Within r2SCAN+rVV10, ScZr4 (I4/m) is found to have a calculated electronic band gap of 0.00 eV. SrPbCdO2Cl2 (#8) was studied in HSE06, where its calculated electronic band gap equals 3.99 eV. BaSrIr4Ge4 (#65) was studied in PBEsol, where its calculated electronic band gap equals 0.00 eV. Within HSE06, MoCo (#123) is found to have a calculated electronic band gap of 0.00 eV. half-Heusler TiIrSb (F-43m) was studied in r2SCAN, where its calculated electronic band gap equals 1.09 eV. Experimentally, it has an optical gap of 2.4 eV (diffuse reflectance). Within r2SCANh, Ca2MgS3 (#71) is found to have a calculated electronic band gap of 3.64 eV. Li3Sr3P2Sb (P-62m) was studied in evGW0@r2SCAN, where its calculated electronic band gap equals 2.20 eV. Within mBEEF, Sn2GeSi2 (R-3m) (+0.8% biaxial strain in the (0001) plane) is found to have a calculated electronic band gap of 0.00 eV. Cs2LiScCl6 (#164) (same cell size and shape as Cs2LiAlCl6) was studied in r2SCAN-L, where its calculated electronic band gap equals 4.04 eV. Within WC, GaVO4 (#13) is found to have a calculated electronic band gap of 1.48 eV. Within HSE06, K3InBr4 (I4/mmm) (+3.6% biaxial strain in the (001) plane, other dimensions held) is found to have a calculated electronic band gap of 3.36 eV. Nb2VMoC4 (#160) was studied in BEEF-vdW, where its calculated electronic band gap equals 0.00 eV. ZrMoN (Pmn21) (on the lattice of TiMoN) was studied in r2SCAN+SOC, where its calculated electronic band gap equals 0.00 eV. Pb2TeBr2 (#12) was studied in r2SCAN, where its calculated electronic band gap equals 2.02 eV. Within BLYP, LaCuAl3 (#107) is found to have a calculated electronic band gap of 0.00 eV. CuAlS2 (#84) was studied in DD-r2SCANH, where its calculated electronic band gap equals 4.94 eV. When CuAlS2 (chalcopyrite, I-42d) is measured, the band gap is 3.5 eV (298 K). AlSb (#194) (-1% isotropic strain within the (0001) plane) was studied in HSEsol, where its calculated electronic band gap equals 0.00 eV. Experimentally, unstrained AlSb (cubic, F-43m) has a band gap of 1.62 eV (298 K). Within WC, Sn3SbO4F3 (R3) is found to have a calculated electronic band gap of 1.78 eV. Zn2Sn2BiP2As (#5) was studied in optB88-vdW, where its calculated electronic band gap equals 0.00 eV. Within sX-LDA, BaCu2O2 (I41/amd) (+1.5% shear strain between [100] and [001]) is found to have a calculated electronic band gap of 2.99 eV. Within LC-ωPBE, Cs2PdF3Cl (#38) is found to have a calculated electronic band gap of 9.85 eV. Within HSE06, In3Al2P2As3 (#160) (+1% isotropic strain within the (0001) plane) is found to have a calculated electronic band gap of 1.21 eV. Pb2ZnSeS2 (#15) (same cell size and shape as Pb2SnSeS2) was studied in HSE06, where its calculated electronic band gap equals 0.96 eV. Within HSEsol, Sc3GaAlN5 (#160) (+3% [0001] uniaxial strain) is found to have a calculated electronic band gap of 3.18 eV.